Calculated properties

Formula & Symmetry & Case & Functional & Remark & Result & experiment \\
\hline
CaAlF6 & #225 & +1.5% uniaxial strain along [111] & vdW-DF-cx & - & lowest optical phonon frequency at Γ (imaginary shown as negative) -47.14 cm^-1 & - \\
SiPtO4 & #65 & - & r²SCAN & - & effective mass of electrons 0.35 mₑ & - \\
Sc2SeTe & R-3m & - & LDA & without LO-TO splitting & highest Γ-point phonon frequency 267 cm^-1 & - \\
Xe & Pm-3n & - & HSE06+D3 & - & density 2.893 g cm⁻³; average nearest-neighbor distance 4.348 angstrom; lattice constant a 8.447 angstrom; mean first-shell distance ⟨R⟩ for the Xe site 4.867 angstrom & Xe (fcc, Fm-3m): density 3.78 g/cm³ (4 K) \\
YIrSi3 & #107 & - & r²SCAN & without LO-TO splitting & highest Γ-point phonon frequency 425 cm^-1 & - \\
ε-InSe & P-6m2 & +2.4% uniaxial strain along [0001], other dimensions held & HLE17 & - & calculated minimum direct band gap 1.078 eV & unstrained InSe (P-6m2): band gap 1.31 eV (4 K, near-band-edge photoluminescence peak) \\
WRh3Al4 & Pmmm & - & PBEsol & - & volume per atom 13.6 Å3/atom & - \\
ordered Mg3Ga0.5Al0.5 & #123 & - & HSE06 & - & calculated band gap E_g 0.00 eV & - \\
ordered Al1.5In0.5S2Se & #8 & - & HSE06 & - & calculated minimum direct band gap 3.262 eV & - \\
La2C2N4ClF & #6 & - & r²SCAN & - & volume per atom 15.3 Å3/atom & - \\
BaCu2P2 & #139 & - & r²SCAN & - & mean density of states in a window of roughly ±0.2 eV centred on E_F 0.495 states/eV per atom; directionally averaged bare plasma frequency 4.549 eV; unscreened plasma energy in the basal plane 4.945 eV; ω_p ∥ c 3.627 eV; (ρλ)_avg over directions 13.43 10⁻¹⁶ Ω m²; basal-plane ρλ 11.29 10⁻¹⁶ Ω m² & - \\
MgPtCu2 & #123 & - & HSE06 & - & calculated band gap E_g 0.00 eV & - \\
Rh7In & Fm-3m & - & vdW-DF-cx & - & ΔH_f -0.05 eV atom⁻¹ & - \\
CaCo2Si2 & #139 & - & r²SCAN & - & volume per atom 14.8 Å3/atom & - \\
Mg2Al3InO8 & Cm & on the lattice of Mg2Al3GaO8 & DD-r²SCANH+SOC & - & calculated band gap E_g 7.32 eV & - \\
NaCa2PO & #123 & - & B3PW91 & - & calculated minimum direct band gap 2.271 eV & - \\